{"compound": "VReSe2S2", "system": "2D sheet, uniaxial strain of +1% in the sheet plane, transverse to the shortest primitive vector", "method": "PET-OMAD-S+D3(BJ) (machine-learned potential)", "energy difference ΔE with respect to the unstrained lattice [meV per atom]": 1.014, "uniaxial stress as force per unit width (positive for tension) [N/m]": 1.083}
{"compound": "W6ZnSiTe6", "space_group": "P-6", "method": "DFT-PBE", "enthalpy of formation [eV atom⁻¹]": 0.19}
{"compound": "ordered Sc0.5Al0.5N", "space_group": "R-3m", "system": "+3% uniaxial deformation along [11-20], cell otherwise fixed", "method": "hybrid DFT (HSE06)", "computed electronic band gap [eV]": 1.90}
{"compound": "Nd2AlGaO6", "space_group": "R-3", "method": "SevenNet-l3i5 (machine-learned potential)", "cell volume per atom [Å³/atom]": 11.4}
{"compound": "2H-SiC", "space_group": "P63mc", "experimental value": "band gap 3.2 eV (2H)", "method": "DFT-PBEsol", "computed electronic band gap [eV]": 2.12}
{"compound": "1T-HfS2", "space_group": "P-3m1", "system": "-1.5% biaxial strain in the (0001) plane", "method": "DFT-PBE", "CBM effective mass [mₑ]": 0.48}
{"compound": "Hf3NbN4", "space_group": "C2/m", "system": "C2/m-ordered, unlike-pair fraction 46%", "method": "DFT-PBE", "cell volume per atom [Å³/atom]": 11.5}
{"compound": "MnFePtNi5", "space_group": "P4/mmm", "system": "-3% biaxial strain in the (100) plane", "method": "DFT-PBEsol", "net spin moment [μ_B/atom]": 1.19}
{"compound": "wurtzite CuI", "space_group": "P63mc", "method": "PBE+D2", "E − E(P-3m1) [meV per atom]": 9.53}
{"compound": "Hf2Si2PBr", "space_group": "P4mm", "system": "with the lattice vectors of Hf2Si2PCl", "method": "revPBE", "computed electronic band gap [eV]": 0.00}
{"compound": "MgNb2O6", "space_group": "P42/mnm", "experimental value": "MgNb2O6 (columbite, Pbcn): density 5.04 g/cm³", "method": "DFT-PBE", "calculated density [g/cm^3]": 4.845, "average nearest-neighbor distance ⟨dNN⟩ [Å]": 2.000, "a-axis length [Å]": 4.771, "c [Å]": 9.217}
{"compound": "HgZnSeTe", "space_group": "P3m1", "method": "mBJ", "mh* (harmonic average over directions) [mₑ]": 0.209}
{"compound": "Mn2SbBr", "space_group": "P3m1", "method": "rVV10", "DOS at the Fermi level [states/eV per atom]": 0.577, "⟨vF⟩ [10⁵ m/s]": 1.390}
{"compound": "ZrGeCSi", "space_group": "P3m1", "method": "PET-OMAD-S (machine-learned potential)", "arithmetic mean of the Voigt and Reuss shear moduli [GPa]": 39.34, "E_Hill [GPa]": 104.1, "single-crystal elastic constant C11 [GPa]": 179.7, "single-crystal elastic constant C12 [GPa]": 113.2, "single-crystal elastic constant C13 [GPa]": 37.14, "single-crystal elastic constant C33 [GPa]": 163.9}
{"compound": "PbFCl-type SrFBr", "system": "-2% [110] uniaxial strain", "experimental value": "unstrained SrFBr (P4/nmm): refractive index 1.711 (powder, at 589 nm, along c, grain immersion in white light)", "method": "DFT-PBE", "min. optical phonon freq. at Γ (imag. as negative) [cm-1]": 80.82, "relative permittivity εr (electronic contribution, averaged over directions)": 3.161, "direction-averaged n(0)": 1.778}
{"compound": "Ce2SnPbO6", "space_group": "R3", "system": "+1% isotropic strain within the (0001) plane", "method": "DFT-PBEsol", "cell volume per atom [Å³/atom]": 16.4}